GGA-PBE run on (010) ZrTiS4 surface (space group No. 11), 5.5 Å thick layer finished: ionization potential = 6.19 eV
PBE+D3 run on (0001) InGaO3 surface (space group No. 148), 18.6 Å thick layer finished: ionization potential = 6.01 eV
GGA-PBEsol run on (110) ZnTe surface, 8.7 Å thick layer finished: ionization potential = 5.23 eV [experimental value: ionisation energy 5.75 eV ((110) face)]
DFT-LDA run on InGaSe2, neutral selenium vacancy (next to 1 Ga and 2 In) in a sheet, simulation box of 48 atoms (remark: doubtful) finished: ionization potential = 5.46 eV
PW91 run on (11-20) wurtzite MgSe surface, 6.3 Å thick layer finished: ionization potential = 6.04 eV
HSE06@PBE run on orthorhombic GeS (space group No. 62), nanosheet, layer count 1 finished: ionization potential = 5.31 eV [experimental value: GeS (orthorhombic (GeS-type, Pnma)): ionisation energy 5.7 eV (photoemission)]
optB88-vdW run on (110) cubic K3Sb surface, 14.5 Å thick layer finished: ionization potential = 2.11 eV [experimental value: K3Sb (phase not stated): ionisation energy 2.6 eV (film, photoelectric threshold energy, photoemission threshold)]
r2SCAN meta-GGA run on (0001) alpha-quartz GeO2 surface (space group No. 152), 7.7 Å thick layer finished: ionization potential = 8.66 eV